First-principles data

t-Te, +1% [1-100] uniaxial strain / SevenNet-0+D3(BJ) (machine-learned potential) (remark: doubtful: this method may have relaxed the cell to another structure than the given one) / volume: 31.0 Å³ per atom; vs lab value: unstrained Te (P3221): volume 33.77 Å³/atom (diffraction)
hexagonal GdCuSb (space group P6_3/mmc, no. 194) / PET-OMat-S (machine-learned potential) / volume: 22.7 Å³ per atom
trigonal MgZn3O4 (space group P3m1, no. 156), biaxial ε∥ = -0.8%, (0001) plane / PBEsol+D3 / volume: 11.6 Å³ per atom
L12 Pt3Sn (space group Pm-3m), at 2.5 GPa / MACE-MPA-0 (machine-learned potential) / volume: 16.5 Å³ per atom; vs lab value: Pt3Sn (Pm-3m) at ambient pressure: volume 16.00 Å³/atom (diffraction)
InGa4Sb5 (space group Cm) / LDA / volume: 29.2 Å³ per atom
orthorhombic OsSb2 (space group Pnnm, no. 58) / PBE / volume: 22.0 Å³ per atom; vs lab value: volume 20.95 Å³/atom (diffraction)
tetragonal WO3 (space group P-42_1m, no. 113), +1% [110] uniaxial strain / MACE-MPA-0 (machine-learned potential) / volume: 14.5 Å³ per atom; vs lab value: unstrained WO3 (P21/c): volume 13.24 Å³/atom (diffraction)
monoclinic SiCO4 (space group P2_1, no. 4), biaxial ε∥ = +0.8%, (010) plane / r2SCAN / volume: 10.8 Å³ per atom
tetragonal In2GaAs2Sb (space group I4mm, no. 107) / PET-MAD-S 1.6 (machine-learned potential) / volume: 23.5 Å³ per atom
orthorhombic TiTaNbRu3 (space group Pmm2, no. 25), at 2 GPa / PBEsol / volume: 14.9 Å³ per atom
trigonal Pt2Co3Ge2Si3 (space group P3m1, no. 156) / PBEsol / volume: 14.8 Å³ per atom
SnMoSe2Te2 (space group P3m1) / PBE+D3(BJ) / volume: 24.7 Å³ per atom
monoclinic PdSe2O5 (space group C2/c, no. 15), biaxial ε∥ = -2%, (010) plane / LDA / volume: 12.6 Å³ per atom; vs lab value: unstrained PdSe2O5 (C2/c): volume 14.49 Å³/atom (193 K, diffraction)
trigonal Ge2SbBiTe5 (space group P3m1, no. 156) / rVV10 / volume: 32.4 Å³ per atom
hexagonal B2NAs (space group P-6m2, no. 187) / LDA / volume: 12.8 Å³ per atom
HfZr2O6 (space group C2), +1.2% uniaxial strain along [100] / PET-OMat-S (machine-learned potential) / volume: 25.4 Å³ per atom